Computed values

GaSiSe (space group R-3m, #166) / HSE06 / calculated least direct gap: 1.56 eV / calculated band gap with spin-orbit coupling: 1.55 eV
MgCdGe2P4 (space group I-4, #82) / r2SCAN / net magnetic moment: 0.00 μB/atom
ordered GaSe0.5S0.5 (space group P-3m1, #164) / HSE06 / band gap of a free layer in HSE06: 3.14 eV
fergusonite lutetium niobate (space group C2/c, #15), Cu in an interstitial position / the study of a defect (r2SCAN, against HSE06's band edges) / defect's formation energy in mid-gap, under the growth that favours it: 2.29 eV / interstitial's formation energy in mid-gap, from its element: 2.29 eV
PbCu2HgTeSe3 (space group Cm, #8) / r2SCAN+rVV10 / volume: 26.4 Å³/atom
Pd2Sb3Se (space group P-3m1, #164) / r2SCAN+rVV10 / formation energy: -0.27 eV/atom
In2SnO5 (space group Pnma, #62) / the study of doping limits (r2SCAN, against HSE06's band edges) / p-type doping limit above the valence-band top: 2.16 eV / n-type doping limit below the conduction-band bottom: -1.07 eV
ordered MgTe0.5Se0.5 (space group R3m, #160) / r2SCAN / net magnetic moment: 0.00 μB/atom
Li4Mn3Ti5O16 (space group Cm, #8), neutral O vacancy / r2SCAN+U / change of the net moment by a vacancy: 0.00 μB
In2Te5O13 (space group P-1, #2) / HSE06 / calculated band gap: 4.14 eV
ordered In0.5Ga0.5O (space group R32, #155) / r2SCAN / net magnetic moment: 0.00 μB/atom
SmAuIn (space group P-62m, #189) / r2SCAN / volume: 23.6 Å³/atom; vs experiment: volume = 23.16 Å³/atom (diffraction)
BaGa2GeS6 (BGGS) (space group P1, #1) / r2SCAN+U ΔSCF, scaled to measurement / estimated energy of Ce³⁺'s lowest 4f-5d absorption: 3.38 eV
ScTiSn (space group P4/nmm, #129) / r2SCAN (remark: the magnetic order is undecided) / largest atomic moment: 0.81 μB / magnetisation: 0.00 T / size of the spin polarisation at Fermi level: 0.00 % / lead of parallel spins over the best other order: -5 meV per magnetic atom
Ag3CuTa12O32 (space group P222, #16) / HSE06 / volume: 11.0 Å³/atom
Mo15Se19 (space group R-3c, #167) / r2SCAN / density: 6.14 g/cm³ / energy above competing phases: 49 meV/atom / cohesive energy: 4.48 eV/atom / states at Fermi level: 0.49 per eV per atom
Ca12PtV7O32 (space group P1, #1) / r2SCAN / bulk modulus: 84 GPa
W2Fe3Si (space group P63/mmc, #194) / r2SCAN / shear modulus: 136 GPa / Young's modulus: 343 GPa
PbTiO4 (space group P4/n) / G₀W₀@r2SCAN (with r2SCAN's spin-orbit coupling added) / calculated least direct gap by G0W0 with spin-orbit coupling: 3.14 eV / calculated excess of the least direct gap over the band gap by G0W0 with spin-orbit coupling: 0.00 eV
PuNi3-type PrNi3, H in an interstitial position / r2SCAN (remark: 4f moments left out) / binding energy of one added H atom: 0.31 eV / volume that one added H atom takes up: 3.4 Å³ / change of the cell's net moment with one H atom added: -1.13 μB
V3MoC (space group C2/m, #12) / PBEsol / volume: 12.1 Å³/atom
ordered AlAs0.5P0.5 (space group P-4m2, #115) / r2SCANh / formation energy: -0.71 eV/atom
Ca6SnO8 (space group Fm-3m) / r2SCAN+U ΔSCF, scaled to measurement / estimated energy of Ce³⁺'s lowest 4f-5d absorption: 2.67 eV
La5Pb2As (space group Pbam, #55), without spin polarization / r2SCAN+rVV10 / formation energy: -0.94 eV/atom
Zr5Sb3S (21-32) surface (space group P63/mcm, #193) / PBEsol / surface energy: 1.35 J/m2
TiCoNi2 (1 0 0) surface (space group Amm2, #38) / RPBE / adsorption energy of H by RPBE: -0.66 eV / adsorption energy of S by RPBE: -2.30 eV / adsorption energy of H less that of S by RPBE: 1.63 eV
W2Co21B6 (space group Fm-3m, #225), double counting: fixed, kelvin: 600 / r2SCAN+DMFT at 600 K with a fixed double counting / magnetic ions' share of the states at the poorer edge of the gap by DMFT, taken as 0 if there is no gap or a wide band sets it: 0.00 %
S2O5F2 (space group P-421c, #114) / DD-RSH-CAM / calculated excess of the least direct gap over the band gap by DD-RSH-CAM: 0.00 eV
Hf2Ga3C4 (space group P63/mmc, #194) / r2SCAN / volume: 12.2 Å³/atom
Cu2HgSnSe3S (space group Cm, #8) / HSE06 / formation energy: -0.40 eV/atom
Zn2AlO2N (space group Cmc21, #36) / the study of doping limits (r2SCAN, against HSE06's band edges) / n-type doping limit below the conduction-band bottom: 0.30 eV / p-type doping limit above the valence-band top: 1.93 eV / lower doping limit: 0.30 eV
TiS3 (space group P21/m), orbitals: S Ti / r2SCAN+D4 / calculated band gap of a free layer: 0.53 eV